First-principles data

Crystal  Space group  Case  Theory  Remark  Result  measured
monoclinic GaTe  #12  neutral missing gallium atom (v$_\text{Ga}$) (site 1 of 3), supercell of 36 atoms  PBE+D3(BJ)  -  avg. 1NN radial relaxation around the defect (+ outward, − inward) -0.461 Å; max. displacement of host atoms 0.825 Å  -
AgInSn  P3m1  (11-20) surface, 5.1 Å film  DFT (PBE)  -  specific surface energy 0.4 J/m^2  -
GaSb$_3$Se$_4$Te$_2$  #8  -  r²SCAN+D3(BJ)  -  ΔE$_f$ -0.3 eV atom⁻¹  -
Hf$_2$N$_6$Nb$_3$Ti  #156  carbon dopant on a nitrogen site (C$_\text{N}$) (site 1 of 6), sublattice concentration 1/24  DFT (PBE)  -  density of states N(E) averaged over approximately E$_F$ ± 0.4 eV 0.318 states/eV per atom  -
La$_3$O$_6$Y  #156  -  r²SCAN+rVV10  doubtful: it includes the strain energy of another functional's geometry  ΔE$_f$ -3.8 eV atom⁻¹  -
AsGa$_2$Sb  #156  (11-20) surface, 6.3 Å thick  DFT (PBE)  -  specific surface energy 0.4 J/m^2  -
CoAg  P4/mmm  -  r²SCAN+rVV10  -  magnetic moment per atom 0.9 μ_B/atom  -
Fe$_3$MnNiPt  #99  (110) surface, 7.2 Å thick  DFT-LDA  doubtful  E$_{vac}$ − E$_F$ 4.7 eV  -
In$_3$La  #221  -  DFT (PBE)  -  density of states N(E) averaged over approximately E$_F$ ± 0.2 eV 0.528 states/eV per atom  -
HfN$_2$Zr  #187  neutral missing hafnium atom (v$_\text{Hf}$), supercell of 36 atoms  DFT-LDA  -  density of states N(E) averaged over approximately E$_F$ ± 0.4 eV 0.262 states/eV per atom  -
ε-OTi  -  -  DFT-LDA  -  V/N 10 Å³/atom  OTi (Fm-3m): volume = 9.89 Å³/atom (diffraction)
zinc blende HgSe  #216  neutral missing selenium atom (v$_\text{Se}$), 32-atom supercell, Hg-rich conditions  DFT (PBEsol)  -  defect formation enthalpy ΔH$_f$ 1.2 eV  -